Computed values

According to rev-vdW-DF2, inverse spinel NiFe2O4 (Imma) has a volume per atom of 10.1 Å³ per atom.
At the SCAN level, monoclinic HKO (No. 14) shows a lattice parameter a of 5.552 Å, a unit-cell edge length b of 3.943 Å, a lattice parameter c of 7.808 Å and a beta of 110.95 deg. As measured, it has a = 5.947 Å (77 K, neutron powder diffraction, on the paper's own axes).
At the RPBE level, w-AlN shows a formation energy of -1.22 eV atom⁻¹. Measurements on it find a formation enthalpy of -318 kJ/mol, or -1.65 eV/atom (298 K, Kubaschewski thermochemical tables).
According to HSE06+D3, Bi3(TeO6)(BO3) (P63) has a calculated direct band gap of 4.16 eV.
At the PBE+D3 level, orthorhombic B2Bi2O7Zn (No. 32) shows a lattice parameter a of 10.861 Å, a unit-cell edge length b of 11.000 Å and a lattice parameter c of 4.923 Å. Experimentally, it has a = 10.823, b = 11.016, c = 4.884 Å (293 K, diffraction, on the paper's own axes).
According to HSEsol, orthorhombic Au3Hf (No. 59) has a formation energy of -0.52 eV atom⁻¹.
At the r2SCAN+D4 level, cubic Cu3Pt (No. 221) shows a formation energy of -0.15 eV atom⁻¹. As measured, it has a formation enthalpy of -43.19 kJ/mol (powder, direct synthesis calorimetry).
At the revPBE+D3 level, chalcopyrite CuGaTe2 shows a bulk modulus B_0 of 57 GPa. In the lab, it shows a bulk modulus of 44 GPa (chalcopyrite).
At the rVV10 level, bcc Cr shows a rigidity modulus μ of the isotropic aggregate of 130 GPa, an isotropic modulus of elasticity E of 323 GPa, an orientation-averaged Poisson's ratio of 0.247, an elastic modulus C11 of 457 GPa, an elastic modulus C12 of 91.0 GPa and an elastic modulus C13 of 91.0 GPa. In the lab, Cr (Im-3m) shows a shear modulus of 115.4 GPa, a Young's modulus of 290 GPa (wire), a Poisson's ratio of 0.21 (isotropic), a C11 of 339.8 GPa (bcc, 298 K) and a C12 of 67.8 GPa (bcc, single crystal, 298 K, adiabatic).
At the optB86b-vdW level, orthorhombic GeN2Zn (No. 33) shows a volume per atom of 11.5 Å³ per atom. As measured, it has a volume of 11.40 Å³/atom (diffraction).
At the DFT-PBEsol level, orthorhombic B6Na3O13V (No. 19) shows a formation energy of -2.43 eV atom⁻¹.
According to vdW-DF3-opt2, TbScO3 (Pnma) has a volume per atom of 12.3 Å³ per atom. In the lab, TbScO3 (Pnma) shows a volume of 12.39 Å³/atom (diffraction).
At the G0W0 from r2SCAN level, triclinic Al4B14Ba6O33 (No. 2) (r2SCAN-optimized structure) shows a calculated direct band gap of 7.58 eV.
At the optB86b-vdW level, delafossite LaCuO2 (R-3m) shows a formation energy of -2.43 eV atom⁻¹.
According to HSE06+D3, pyromorphite (ClO12P3Pb5) has a calculated band gap of 4.56 eV.
At the DFT-PBE level, rhombohedral CrO6Sc3 (No. 148) (remark: without LO-TO splitting) shows a highest phonon wavenumber at q = 0 (without LO–TO splitting) of 660 cm⁻¹.
According to PBE0, perovskite F3MnNa has a volume per atom of 12.8 Å³ per atom. Experiment gives it a volume of 12.76 Å³/atom (diffraction).
At the LAK level, rock-salt NZr (No. 225) shows a bulk modulus B_0 of 250 GPa. In the lab, NZr (Fm-3m) shows a bulk modulus of 249 GPa (cubic rocksalt).
According to r2SCANh, tetragonal Ba9O30SrTi10 (No. 75) has a calculated band gap of 3.09 eV.
According to PBE0, Cs2AgBiBr6 (Fm-3m) has a formation energy of -1.26 eV atom⁻¹.
At the r2SCANh level, monoclinic O4WZn (No. 13) (r2SCAN-optimized structure) shows a calculated band gap of 4.14 eV.
According to r2SCAN+D3, red bronze KMo3O9 (C2/m) has a spin moment of molybdenum of 0.00 μ_B.
At the AM05 level, Nb2SnC MAX phase (P63/mmc) shows a lattice parameter a of 3.223 Å and a lattice parameter c of 13.771 Å. Experimentally, Nb2SnC (P63/mmc) has a = 3.2, c = 13.8 Å.
According to BLYP, spinel Cr2HgS4 has a net spin moment of 0.86 Bohr magnetons per atom. Measurements on Cr2HgS4 (Fd-3m) find a saturation moment per atom of 0.757 μB (spinel, 4 K).